Task: estimate the PBEsol result for ZrTiNi2Cu2In2 (P-4m2).
Answer: mean atomic volume 14.8 Å3/atom

Task: estimate the r²SCAN+D3(BJ) result for tetragonal Na₂CsNbO₄ (I4̄2m).
Answer: mean atomic volume 17.6 Å3/atom

Q: What does GFN1-xTB (tight binding) give for monoclinic bismuth(III) telluride (C2/m)?
A: The mean atomic volume is 30.2 Å3/atom.
Measurements on Bi2Te3 (R-3m) find a volume of 33.95 Å³/atom (diffraction).

Q: What does HSE06 give for orthorhombic Pd₄Au (Immm)?
A: The mean atomic volume is 15.5 Å3/atom.

Task: estimate the optPBE-vdW result for Mg3La (I4/mmm).
Answer: mean atomic volume 27.4 Å3/atom
In the lab, Mg3La (Fm-3m) shows a volume of 26.29 Å³/atom (diffraction).

Q: What does LAK give for rhombohedral GaAlB₂N₄ (R3m) ((0001) plane strained biaxially by -0.5%)?
A: The mean atomic volume is 8.5 Å3/atom.

Task: estimate the AM05 result for tetragonal ordered Mg₀.₅Cd₀.₅S (I4̄2d).
Answer: mean atomic volume 24.2 Å3/atom

Q: What does r²SCAN+rVV10 give for tetragonal LiSr₂AgO₄ (P4/mmm)?
A: The mean atomic volume is 13.7 Å3/atom.

Q: What does PBEsol give for orthorhombic Sc₂Ru₃Ga (Cmmm)?
A: The mean atomic volume is 15.0 Å3/atom.

Task: estimate the rVV10 result for rhombohedral Cu₂SnCl₆ (R3) ((0001) plane strained biaxially by +1.5%).
Answer: mean atomic volume 24.1 Å3/atom

Q: What does r2SCAN give for Mg5Si (P-62m)?
A: The mean atomic volume is 20.7 Å3/atom.

Task: estimate the PBEsol result for tetragonal SrCo₂B₂N (I4/mmm) (pressurized to 5 GPa).
Answer: mean atomic volume 10.5 Å3/atom

Q: What does TM give for cubic CuY₃N (Pm3̄m)?
A: The mean atomic volume is 21.0 Å3/atom.

Q: What does PET-OMat-S (machine-learned potential) give for Nb3C2 (P4/mbm)?
A: The mean atomic volume is 12.4 Å3/atom.

Task: estimate the r2SCAN result for monoclinic LuNbSe₄ (C2/c).
Answer: mean atomic volume 24.2 Å3/atom

Q: What does HISS give for orthorhombic NbSi₄C₂Ge₃ (Imm2)?
A: The mean atomic volume is 16.2 Å3/atom.

Task: estimate the MACE-MPA-0 (machine-learned potential) result for Ti2As (P4/nmm).
Answer: mean atomic volume 15.4 Å3/atom

Q: What does PET-MAD-S 1.6 (machine-learned potential) give for cubic ZrRu₂Si (Fm3̄m) ([001] axis strained uniaxially by -2%)?
A: The mean atomic volume is 14.4 Å3/atom.

Task: estimate the HSE06 result for cubic Gd₃ScO (Pm3̄m) ((001) plane strained biaxially by +1.2%) (remark: not the ground state).
Answer: mean atomic volume 25.0 Å3/atom

Task: estimate the HISS result for tetragonal Ca₂PtAu (P4/mmm).
Answer: mean atomic volume 22.8 Å3/atom

Task: estimate the CHGNet 0.3.0 (machine-learned potential) result for tetragonal LaVO4 (I41/amd) (at 3 GPa).
Answer: mean atomic volume 15.1 Å3/atom
As measured, LaVO4 (P21/c) at ambient pressure has a volume of 13.91 Å³/atom (diffraction).

Task: estimate the LAK result for tetragonal PtPdNi₂Si₂ (P4mm) ([001] axis strained uniaxially by -1.6%).
Answer: mean atomic volume 13.0 Å3/atom

Task: estimate the SevenNet-l3i5+D3(BJ) (machine-learned potential) result for tetragonal Zn₂SnS₄ (I4̄).
Answer: mean atomic volume 21.8 Å3/atom

Q: What does HSE06 give for monoclinic Sr₆Ir₃Zn₂Cd (Cm)?
A: The mean atomic volume is 34.2 Å3/atom.

Task: estimate the HSE06 result for trigonal Cd₃Mg₅S₆Se₂ (P3m1).
Answer: mean atomic volume 24.6 Å3/atom

Task: estimate the LDA result for trigonal InGa₃Sb₃As (P3m1).
Answer: mean atomic volume 27.6 Å3/atom

Task: estimate the r²SCAN0 result for tetragonal RbLiWO₄ (I4̄) ([001] axis strained uniaxially by -1.2%).
Answer: mean atomic volume 18.3 Å3/atom

Q: What does HSE06 give for monoclinic Cs₃Bi₃Te₂SSe₃ (Cm)?
A: The mean atomic volume is 36.0 Å3/atom.

Q: What does HSE06 give for trigonal Sc₆O (P3̄1m) (pressurized to 0.5 GPa)?
A: The mean atomic volume is 21.0 Å3/atom.

Q: What does PBEsol give for tetragonal AgCu₂I₄ (P4̄2m)?
A: The mean atomic volume is 30.7 Å3/atom.

Q: What does TM give for Sc4PS4 (I4/m)?
A: The mean atomic volume is 19.6 Å3/atom.

Q: What does r²SCAN+rVV10 give for orthorhombic SrMg₂Ti₂O₇ (Imm2) (pressurized to 12 GPa)?
A: The mean atomic volume is 10.2 Å3/atom.